{"compound": "Ir2MgGe2", "space_group": "Pmmn, No. 59", "method": "DFT-HSE06", "remark": "doubtful: it includes the strain energy of another functional's geometry", "formation energy from the elements [eV/atom]": -0.45}
{"compound": "Cd2HgTe3", "space_group": "Imm2, No. 44", "method": "PET-OMAD-S (machine-learned potential)", "volume per atom [A^3/atom]": 34.4}
{"compound": "Cd3S2Te", "space_group": "Cm, No. 8", "system": "ordered, space group Imm2", "method": "DFT-HSE06", "calculated band gap Eg [eV]": 1.41}
{"compound": "InV3", "space_group": "Cmcm, No. 63", "system": "in the unit cell of V3Al", "method": "DFT-PBEsol", "calculated band gap Eg [eV]": 0.00, "experiment": "unstrained InV3 (phase not stated): band gap = 0 eV (a metal, no gap)"}
{"compound": "Al2Pd2La", "space_group": "P4/nmm, No. 129", "method": "DFT-r2SCAN", "cell length a [angstrom]": 4.432, "c lattice constant [angstrom]": 10.03, "ρ [g/cc]": 6.838, "average distance from each atom to its closest neighbor [angstrom]": 2.687, "experiment": "a = 4.439, c = 9.915 Å (tetragonal CaBe2Ge2 type, powder X-ray diffraction)"}
{"compound": "CdSiAsN", "space_group": "I212121, No. 24", "method": "BEEF-vdW", "volume per atom [A^3/atom]": 18.6}
{"compound": "GeInGaTe4", "system": "two-dimensional crystal", "method": "DFT-r2SCAN", "formation energy from the elements [eV/atom]": -0.20}
{"compound": "MoW2", "space_group": "Cmcm, No. 63", "system": "biaxially strained by +0.8% in the (001) plane", "method": "EAM (force field)", "volume per atom [A^3/atom]": 16.0}
{"compound": "Ca2Co3Zn", "space_group": "R-3m", "method": "PBEsol+SOC", "magnetization M [Bohr magnetons per atom]": 0.53}
{"compound": "Pb3MgSe2Te2", "space_group": "Cmmm, No. 65", "method": "DFT-PBEsol", "formation energy from the elements [eV/atom]": -0.55}
{"compound": "C6H4FN3", "space_group": "Fdd2, No. 43", "method": "HSE06+D3(BJ)", "electron effective mass [m₀]": 3.87}
{"compound": "Cr2Ti3C2N3", "space_group": "I4mm, No. 107", "method": "DFT-PBEsol", "magnetization M [Bohr magnetons per atom]": 0.33}